cubic Ba$_2$OsH$_6$ in Fm$\bar{3}$m; DFT (PBE); mean atomic volume: 14.7 Å3/atom
La4O4Se3 in Imm2, no spin; r2SCAN+rVV10; mean atomic volume: 21.0 Å3/atom [measured: La4O4Se3 (Amm2): volume = 21.02 Å³/atom (298 K, diffraction)]
cubic Cs$_2$AgCrCl$_6$; r2SCAN+rVV10; mean atomic volume: 26.1 Å3/atom
rhombohedral (H$_3$O)I in R3m; r2SCAN+rVV10; mean atomic volume: 16.0 Å3/atom
monoclinic LiBe$_2$GaS$_4$ in Pc; DFT (PBE); mean atomic volume: 17.1 Å3/atom
TbHg3 in P63/mmc; DFT (PBE); mean atomic volume: 24.1 Å3/atom
orthorhombic Mg$_2$(BO$_3$)F in Pna2$_1$; r2SCAN+U; mean atomic volume: 9.6 Å3/atom [measured: Mg2(BO3)F (Pnma): volume = 9.69 Å³/atom (diffraction)]
hexagonal Ti$_9$Sn$_2$B$_2$S$_6$ in P$\bar{6}$m2; DFT (PBE); mean atomic volume: 14.9 Å3/atom
BiMnTeO6 in C2; r2SCAN+U; mean atomic volume: 13.1 Å3/atom
hexagonal ThMn$_3$Al$_2$ in P6/mmm; r2SCAN meta-GGA; mean atomic volume: 18.3 Å3/atom
tetragonal K$_2$MnTiSe$_4$ in I$\bar{4}$2m; r2SCAN meta-GGA; mean atomic volume: 27.2 Å3/atom
cubic Ti$_2$WNi in Fm$\bar{3}$m; r2SCAN meta-GGA; mean atomic volume: 14.5 Å3/atom
cubic YIr$_3$ in Pm$\bar{3}$m; DFT (PBE); mean atomic volume: 16.6 Å3/atom
Ti6Cu2Ag in Fmmm, no spin; r2SCAN+rVV10; mean atomic volume: 15.7 Å3/atom
tetragonal LuPd$_2$Si$_2$ in I4/mmm; r2SCAN meta-GGA; mean atomic volume: 16.5 Å3/atom
CoBr2 in I-42d; r2SCAN+U+rVV10; mean atomic volume: 28.5 Å3/atom
monoclinic CaBiF$_7$ in P2$_1$; r2SCAN meta-GGA; mean atomic volume: 16.0 Å3/atom
tetragonal NbVOF$_5$ in I4mm; r2SCAN+U; mean atomic volume: 15.9 Å3/atom
orthorhombic CaPtHg$_2$ in Cmcm; r2SCAN meta-GGA; mean atomic volume: 22.3 Å3/atom
monoclinic titanium trichloride (TiCl$_3$) in C2/c; r2SCAN+U; mean atomic volume: 22.8 Å3/atom [measured: TiCl3 (R-3): volume = 24.04 Å³/atom (diffraction)]
Rb2MnH5 in P4/mmm; r2SCAN meta-GGA; mean atomic volume: 18.3 Å3/atom
cubic CsBaCrF$_6$ in F$\bar{4}$3m; r2SCAN+U; mean atomic volume: 16.7 Å3/atom
Li13Cr5O18 in C2; r2SCAN+U+rVV10; mean atomic volume: 8.2 Å3/atom
rhombohedral Ra(PF$_6$)$_2$ in R$\bar{3}$m; r2SCAN+rVV10; mean atomic volume: 14.5 Å3/atom